Calculated properties

Calculations on a 2D form of HfSTe with GGA-PBEsol yield a work function of 4.91 eV.
With HSE, we obtain for Ni3CoFe2(100) surface (Cmmm) (3.5 Å thick) (remark: doubtful) a work function of 4.13 eV.
With r²SCAN, we obtain for SnPd6Te2(10-10) surface (P-62m) (19.3 Å thick) a work function of 4.56 eV.
Calculations on Pd2TeSe6(0001) surface (P-31m) (19.4 Å thick) with HSE (remark: doubtful: this k-mesh is coarse for a metal) yield a work function of 5.17 eV.
With r²SCAN, we obtain for the (110) surface of Mg4Rh5Ge (P4/mmm) (6.5 Å film) a work function of 4.38 eV.
Calculations on U2N2Te(101) surface (I4/mmm) (3.7 Å thick) with PBEsol+SOC yield a work function of 2.56 eV.
Calculations on SnNiSb(110) surface (Pmn2_1) (8.7 Å thick) with LDA yield a work function of 4.65 eV.
With GGA-PBEsol, we obtain for V7Ta6(10-11) surface (R-3m) (8.5 Å thick) a work function of 4.11 eV.
Calculations on CsCl-type neptunium monoarsenide(110) surface (Pm-3m) (9.7 Å thick) with r²SCAN yield a work function of 3.78 eV.
With GGA-PBEsol, we obtain for a (100) film of VRh8 (about 8 Å thick ({110} on the underlying cubic axes)) a work function of 4.57 eV.
Calculations on the (010) surface of BaCaZn (C2/m) (8.9 Å film) with r2SCAN+SOC yield a work function of 2.47 eV.
With r²SCAN, we obtain for Sc4CSn2(001) surface (I4/mmm) (22.2 Å thick) a work function of 3.58 eV.
With r2SCAN+D3(BJ), we obtain for a 2D form of platinum ditelluride (C2/m) (3 monolayers) a work function of 4.48 eV. Experimentally, PtTe2 (1T, P-3m1) has a work function of 4.65 eV (single crystal, (001) face, ultraviolet photoelectron spectroscopy).
Calculations on AlZn2La3(110) surface (P4/mmm) (10.4 Å thick) with HSE yield a work function of 2.95 eV.
With GGA-PBEsol, we obtain for GaNbZr(100) surface (P4/nmm) (3.8 Å thick) a work function of 3.92 eV.
With WC, we obtain for MoHfAs(10-10) surface (P-62m) (6.1 Å thick) a work function of 3.80 eV.
With r²SCAN, we obtain for Au2Ca5(001) surface (C2/c) (11.4 Å thick) a work function of 2.87 eV.
With r²SCAN, we obtain for Ga3Ni2Mn(110) surface (P4/mmm) (5.8 Å thick) a work function of 4.64 eV.
With r²SCAN, we obtain for the (10-10) surface of La3RhAl3Sn2 (P-62m) (12.9 Å film) a work function of 2.99 eV.
With GGA-PBEsol, we obtain for GaAu2CaGe(100) surface (P4/nmm) (8.6 Å thick) a work function of 3.94 eV.
With LDA, we obtain for AlPt3Mg2(010) surface (Cmmm) (6.2 Å thick) a work function of 4.48 eV.
Calculations on the (110) surface of AuAgSb (F-43m) (4.5 Å film) with MGGAC yield a work function of 4.86 eV.
Calculations on a 2D form of MnPSe4 (C2/m) (2 monolayers) with GGA-PBEsol yield a work function of 5.26 eV.
With GGA-PBEsol, we obtain for a (110) surface slab of HgCa (~10 Å thick, outermost Hg replaced by Mg) a work function of 3.29 eV.